Task: estimate the rev-vdW-DF2 result for MoSeTe (P6_3mc, No. 186).
Answer: lattice constant a 3.419 Å, lattice constant c 13.49 Å, density 7.356 g/cm³, mean distance to the nearest neighbour 2.610 Å, shortest distance from Mo to its first shell of neighbours 2.554 Å and longest distance from Mo to its first shell of neighbours 2.723 Å

Q: What does DFT (PBE) give for ordered Cd0.25Zn0.75S0.25Te0.75 (Pm, No. 6) ((001) in-plane biaxial strain of +2%)?
A: The lattice constant a is 10.49 Å, the lattice constant b is 4.402 Å, the lattice constant c is 10.12 Å, the density is 5.149 g/cm³, the mean distance to the nearest neighbour is 2.577 Å and the shortest distance from Te to its first shell of neighbours is 2.665 Å.

Task: estimate the DFT (PBEsol) result for Pt2GeSi (Pmn21).
Answer: longest distance from Pt to its first shell of neighbours 3.053 Å

Q: What does DFT (PBEsol) give for NiAs-type chromium antimonide (P6_3/mmc, No. 194) (external pressure of 10 GPa)?
A: The change in volume is -8.453 %.

Q: What does DFT (PBE) give for zinc-blende Si0.5Ge0.5?
A: The theoretical band gap is 0.7 eV.
Experiment gives Si0.5Ge0.5 (alloy, amorphous) an optical gap of 1.43 eV (film, hydrogenated a-Si,Ge:H, about 50 at.% Ge, magnetron sputtered, Tauc plot).

Q: What does GFN1-xTB (tight binding) give for ordered Hf0.25Ti0.75O2 (C2/m, No. 12) (under +1.2% shear between [001] and [010]) (remark: doubtful)?
A: The electron effective mass is 1.31 m_e.

Task: estimate the DFT (PBE) result for a two-dimensional (2D) nanosheet of hafnium diselenide (in-plane εxx = εyy = +1%).
Answer: energy relative to the unstrained cell 2.193 meV/atom and mean in-plane stress, positive in tension 0.838 N/m

Task: estimate the r2SCAN+rVV10 result for Cr2AsBr2I (Pmm2, No. 25).
Answer: density of states within about 0.2 eV of the Fermi level 0.266 states/eV per atom, spin polarisation near the Fermi level 94.20 % and largest spin moment on one atom 3.402 μB

Task: estimate the DFT (r2SCAN) result for ordered Hf0.25Zr0.25Ti0.5O2 (Cm, No. 8) (under +2.25% shear between [010] and [100]).
Answer: theoretical band gap 3.3 eV

Task: estimate the DFT (PBEsol) result for silver telluride (Cmce, No. 64).
Answer: transverse speed of sound in a polycrystal 1.165 km/s and elastic Debye temperature 139.1 K
As measured, Ag2Te (α, monoclinic, P21/c) has a Debye temperature of 150 K (80 K).

Task: estimate the DFT (PBE) result for a two-dimensional (2D) nanosheet of ordered W0.5Mo0.5Te2 (uniaxial ε = +1% along the shortest lattice translation) (remark: doubtful: it includes the strain energy of another functional's geometry).
Answer: energy relative to the unstrained cell -2.270 meV/atom

Q: What does DFT (LDA) give for 2H-molybdenum ditelluride ((0001) in-plane biaxial strain of -1.5%)?
A: The electron effective mass is 0.44 m_e.

Task: estimate the DFT (PBE) result for ordered Mg0.5Cd0.5SnO3 (R3, No. 146) ((0001) in-plane biaxial strain of +1%).
Answer: electron effective mass 0.21 m_e

Task: estimate the DFT (LDA) result for zinc-blende indium antimonide (F-43m, No. 216).
Answer: volume 34 Å³/atom
Experiment gives it a volume of 33.98 Å³/atom (diffraction).

Task: estimate the DFT (r2SCAN) result for AlZrB4 (Pmmm, No. 47) ((001) in-plane biaxial strain of +2%).
Answer: theoretical band gap 0.0 eV

Task: estimate the DFT (PBE) result for ordered Mg0.5Cd0.25Zn0.25S (Pm, No. 6) (using the Mg2CdZnSe4 cell parameters).
Answer: mean distance to the nearest neighbour 2.543 Å and mean distance from the S site to its 4 nearest neighbours 2.591 Å

Task: estimate the DFT (PBEsol) result for ordered Mg0.75Zn0.25O (P3m1, No. 156) ((11-20)-plane biaxial strain: +3%, cell clamped out of plane).
Answer: mean distance to the nearest neighbour 2.012 Å, shortest distance from O to its first shell of neighbours 2.003 Å and longest distance from O to its first shell of neighbours 2.037 Å

Task: estimate the DFT (r2SCAN) result for WZ gallium arsenide.
Answer: transverse speed of sound in a polycrystal 2.976 km/s and elastic Debye temperature 346.5 K
Experimentally, GaAs (F-43m) has a transverse speed of sound of 3.35 km/s (single crystal, 300 K, piezoelectrically active shear mode). Experimentally, GaAs (zincblende, F-43m) has a Debye temperature of 344 K (300 K).

Task: estimate the DFT (LDA) result for SnGeS2 (P4/mmm).
Answer: elastic constant C44 21.05 GPa, Poisson's ratio (Hill average) 0.270, longitudinal speed of sound in a polycrystal 4.862 km/s, transverse speed of sound in a polycrystal 2.731 km/s and elastic Debye temperature 328.5 K

Q: What does rVV10 give for Ge2ScGaTe5 (P3m1, No. 156) (external pressure of 3 GPa)?
A: The lattice constant a is 4.095 Å, the lattice constant c is 17.01 Å, the density is 6.037 g/cm³, the mean distance to the nearest neighbour is 2.838 Å and the mean distance from the Sc site to its 6 nearest neighbours is 2.914 Å.

Q: What does PET-OMat-S (machine-learned potential) give for a sheet of W2SeTe3 (+3% uniaxial strain in its plane, at right angles to a shortest lattice vector, other dimensions held) (remark: without LO-TO splitting)?
A: The highest zone-center phonon is 256 cm-1.

Task: estimate the DFT (PBE) result for Zn2SnSiO6 (R3).
Answer: volume 11 Å³/atom

Task: estimate the optB88-vdW result for Mo3TaAs4 (P-6m2, No. 187) ([0001] axis strained uniaxially by +2%).
Answer: volume 17 Å³/atom

Task: estimate the DFT (PBEsol) result for RuMo (P4/mmm, No. 123).
Answer: volume 14 Å³/atom